{"formula": "YIr3B2", "sg": "No. 191", "case": "(11-21) face", "xc": "DFT (r2SCAN)", "energy of oxygen adsorption with the regularized-restored SCAN (r²SCAN) functional [eV]": -1.37, "energy of carbon adsorption with the regularized-restored SCAN (r²SCAN) functional [eV]": 1.68, "r2SCAN adsorption energy of C relative to that of O [eV]": 3.056}
{"formula": "MgHgZn2S4", "sg": "No. 121", "xc": "HSE06 with spin-orbit coupling where it matters, at 300 K", "valence-band DOS effective mass md* from HSE06 [m_e]": 1.33}
{"formula": "12R-Ba4CeMn3O12", "xc": "r²SCAN+U", "net spin moment [μB per atom]": 0.00}
{"formula": "Hg3ZnS4", "sg": "No. 215", "xc": "a fit to the RPA's screening (on r²SCAN's bands)", "inverse screening length μ [Å⁻¹]": 1.22}
{"formula": "YNiGa", "sg": "Pnma", "case": "(201) surface, no spin", "xc": "DFT (r2SCAN)", "workfunction [eV]": 3.47}
{"formula": "Zr3CTe", "sg": "Cmcm", "xc": "r²SCAN+rVV10", "bulk modulus B [GPa]": 137}
{"formula": "CsSnI3", "sg": "No. 62", "xc": "hybrid DFT (HSE06)", "cell volume per atom [A^3/atom]": 46.4, "lab value": "volume = 43.59 Å³/atom (300 K, diffraction)"}
{"formula": "Nb2CoGa3", "sg": "No. 194", "xc": "DFT (r2SCAN)", "cell volume per atom [A^3/atom]": 14.6}
{"formula": "Cd3MnTe4", "sg": "No. 25", "xc": "hybrid DFT (HSE06)", "calculated Eg (direct) [eV]": 2.01}
{"formula": "SbO(AsO4)", "sg": "No. 19", "xc": "hybrid DFT (HSE06)", "calculated Eg (direct) [eV]": 3.96, "calculated band-gap energy (incl. SOC) [eV]": 3.94}
{"formula": "Ti3GeC2 MAX phase", "xc": "r²SCAN+rVV10", "net spin moment [μB per atom]": 0.00}
{"formula": "Zn12ZrGe5O24", "sg": "No. 1", "case": "(10-2) face", "xc": "DFT (r2SCAN)", "surface energy σ [J/m²]": 1.12}
{"formula": "ThCoSi3", "sg": "No. 107", "xc": "DFT (r2SCAN)", "bulk modulus B [GPa]": 140}
{"formula": "Ba4SrHf5O15", "sg": "No. 166", "xc": "DFT (r2SCAN)", "ΔEf [eV atom⁻¹]": -3.64}
{"formula": "RbAu3Se2", "sg": "No. 164", "xc": "r²SCAN+rVV10", "ΔEf [eV atom⁻¹]": -0.44}
{"formula": "Sc2NiSi3", "sg": "No. 59", "case": "(112) face, non-spin-polarized", "xc": "DFT (r2SCAN)", "surface energy σ [J/m²]": 1.40}
{"formula": "CaNi5Si3", "sg": "No. 63", "xc": "DFT (r2SCAN)", "remark": "+2.25 eV on another face", "energy of carbon adsorption with the regularized-restored SCAN (r²SCAN) functional [eV]": 2.02}
{"formula": "La6InSi2", "sg": "No. 71", "xc": "DFT (r2SCAN)", "shear elastic modulus [GPa]": 21, "elastic modulus (E) [GPa]": 54}
{"formula": "FeIr5", "sg": "No. 65", "xc": "DFT (r2SCAN)", "shear elastic modulus [GPa]": 191, "elastic modulus (E) [GPa]": 479}
{"formula": "La4Bi2O", "sg": "No. 129", "xc": "r²SCAN+rVV10", "remark": "the magnetic order is undecided", "maximum magnetic moment on an individual atom [Bohr magnetons]": 0.35, "μ_0M_s [T]": 0.08, "absolute value of the spin polarization at EF [%]": 3}
{"formula": "LiAlO2", "sg": "No. 92", "xc": "DFT (r2SCAN)", "formation energy E_f of the most favorable swap defect between two different elements [eV]": 1.94}
{"formula": "CdInPS", "sg": "No. 160", "case": "Mn on the In site", "xc": "the study of a defect in HSE06 (with r²SCAN+rVV10's lattice and size correction)", "acceptor transition level of the defect above the valence band maximum (HSE06) [eV]": 0.48, "HSE06 ionization energy of the deepest defect level, measured from the nearer band edge [eV]": 0.48}
{"formula": "2H-MoSe2", "xc": "r²SCAN+rVV10", "ρ [g/cm3]": 6.81, "decomposition energy (negative if stable) [meV/atom]": -236, "crystal binding energy relative to isolated atoms [eV atom⁻¹]": 4.56, "lab value": "density = 6.9 g/cm³, cohesive energy = 4.55 eV per atom (heats of formation)"}
{"formula": "BaGe2", "sg": "Pnma", "xc": "DFT (r2SCAN)", "cell volume per atom [A^3/atom]": 30.6, "lab value": "BaGe2 (I41/amd): volume = 27.93 Å³/atom (diffraction)"}
{"formula": "GdFeNi4", "sg": "No. 187", "case": "(10-10) face", "xc": "DFT (r2SCAN)", "r2SCAN molecular adsorption energy of NH3 [eV]": -0.83}
{"formula": "MgAl(HPO4)(PO4)·2H2O", "sg": "No. 4", "xc": "r²SCAN+rVV10, from the elastic constants", "vL (polycrystal) [km s⁻¹]": 6.15, "polycrystalline shear wave velocity vs [km s⁻¹]": 3.71, "Debye temperature θD calculated from elastic constants [K]": 571}
{"formula": "Ca2MnPt2", "sg": "No. 71", "case": "(112) face", "xc": "DFT (r2SCAN)", "workfunction [eV]": 3.34}
{"formula": "SmPt4Al6", "sg": "No. 187", "case": "interstitial Mg", "xc": "DFT (r2SCAN)", "remark": "with one Al atom pushed out of its site", "insertion voltage for a single Mg atom [V]": -1.37, "volume occupied by a single inserted Mg atom [Å^3]": 26.5}
{"formula": "MnNi4Zn3", "sg": "No. 139", "case": "(101) face, slab: large", "xc": "RPBE", "hydrogen adsorption energy calculated with the RPBE functional [eV]": -0.559, "ΔE_CO* (RPBE) [eV]": -1.08, "relative adsorption energy Ead(H) − Ead(CO) at the RPBE level [eV]": 0.52}
{"formula": "DyRhBi", "sg": "No. 189", "xc": "DFT (r2SCAN)", "ρ [g/cm3]": 11.90, "decomposition energy (negative if stable) [meV/atom]": 20, "DOS at EF [per eV per atom]": 0.50}
{"formula": "KAu6In4", "sg": "No. 174", "xc": "r²SCAN+rVV10", "ΔEf [eV atom⁻¹]": -0.26}
{"formula": "ScZn2Ge", "sg": "P4/mmm", "case": "(111) surface", "xc": "r²SCAN+rVV10", "surface energy σ [J/m²]": 1.45}